Computed values

r2SCAN meta-GGA run on Ge3TaTi4 (I4/mcm) finished: bulk elastic modulus = 151 GPa
r2SCAN+rVV10 run on As2KPd (P2/m) finished: bulk elastic modulus = 39 GPa
r2SCAN+rVV10 run on Al3CaO16Si5Tl (P-1) finished: bulk elastic modulus = 71 GPa
r2SCAN+U run on delafossite AgCoO2 (R-3m) finished: bulk elastic modulus = 188 GPa
r2SCAN meta-GGA run on Mg2ZnTeS2 (Cmc21) finished: bulk elastic modulus = 56 GPa
r2SCAN+rVV10 run on IrRuTe4 (P21/c) finished: bulk elastic modulus = 126 GPa
r2SCAN+U run on ilmenite CdO3Ti finished: bulk elastic modulus = 171 GPa; vs experiment: CdO3Ti (phase not stated): bulk modulus 214 GPa
r2SCAN meta-GGA run on KN5Ta2W2 (P-6m2) finished: bulk elastic modulus = 261 GPa
r2SCAN+rVV10 run on CuMnP2S6 (C2) finished: bulk elastic modulus = 33 GPa
r2SCAN+U run on Co2Ga4O9 (C2/m) finished: bulk elastic modulus = 190 GPa
r2SCAN meta-GGA run on CoGe2NiTa2 (Pmn21) finished: bulk elastic modulus = 216 GPa
r2SCAN+rVV10 run on KLiY2Ge2S6 (P21/m) finished: bulk elastic modulus = 28 GPa
r2SCAN meta-GGA run on AlBiO4 (P-421m) finished: bulk elastic modulus = 181 GPa
r2SCAN+D4 run on AlGeS (R-3m) finished: bulk elastic modulus = 40 GPa
r2SCAN meta-GGA run on Sc3NiPt2 (P-3m1) finished: bulk elastic modulus = 138 GPa
r2SCAN meta-GGA run on VN (P63/mmc) finished: bulk elastic modulus = 348 GPa; vs experiment: VN (Fm-3m): bulk modulus 268 GPa (single crystal, film, Voigt-Reuss-Hill average of measured single-crystal elastic constants)
r2SCAN+rVV10 run on ordered MgTe0.25Se0.75 (I-42m) finished: bulk elastic modulus = 47 GPa
r2SCAN meta-GGA run on La5CoS4 (I4/m) finished: bulk elastic modulus = 68 GPa
r2SCAN meta-GGA run on C3ReW2 (P-62m) finished: bulk elastic modulus = 416 GPa
r2SCAN+rVV10 run on Al3GeK (P4/nmm) finished: bulk elastic modulus = 37 GPa
r2SCAN+rVV10 run on BiRb3Se3 (P213) finished: bulk elastic modulus = 14 GPa
r2SCAN meta-GGA run on Ni21Cd5In9Sb7 (P-6) finished: bulk elastic modulus = 118 GPa
r2SCAN meta-GGA run on BiCuO3 (R3c) finished: bulk elastic modulus = 127 GPa
r2SCAN meta-GGA run on CaNO4SiTa (C2/c) finished: bulk elastic modulus = 130 GPa